Calculated properties

- ordered ZrPtSe0.5S3.5, atomically thin sheet: GFN1-xTB (tight binding) (remark: doubtful: the cell and its end members may not have kept one structure) ΔE_mix vs. isostructural 2D Pt4SeS7 and 2D Zr4SeS7 -158.4 meV per atom
- CsLuS2 (R-3m, no. 166), (11-20) slab, 5.9 Å film: r2SCAN ionization energy 4.0 eV
- ordered Cd0.5Zn0.5Se (R3m, no. 160), (11-20) slab, 6.3 Å film: PBE electron affinity χ 4.1 eV
- PtSn4 (Ccce, no. 68), (001) slab, 9.6 Å film: PBEsol mean nearest-neighbour distance 2.683 Å, separation of the film's two opposite outermost atomic planes 8.585 Å, smallest interatomic separation 2.644 Å
- Ga5InN6 (P3m1, no. 156), lead dopant on a gallium site (Pb_Ga) (site 1 of 5), 1 in 15: r2SCAN (remark: doubtful: the moment doesn't fit the electron count, so bands are partly filled on this k-mesh) calculated highest occupied to lowest unoccupied eigenvalue gap 0.000 eV
- 2H-AuAlO2, (10-10) slab, 5.1 Å film: HSE06@PBE ionization energy 5.3 eV
- Ga3PAs2 (Imm2, no. 44), (010) slab, 18.0 Å film: PBE electron affinity χ 4.0 eV
- orthorhombic GeS (Pnma), sheet, 3 layers: r2SCAN calculated energy band gap 1.6 eV; vs lab value: GeS (Pnma): band gap = 1.6 eV (nanostructure, 60 layers, absorption edge)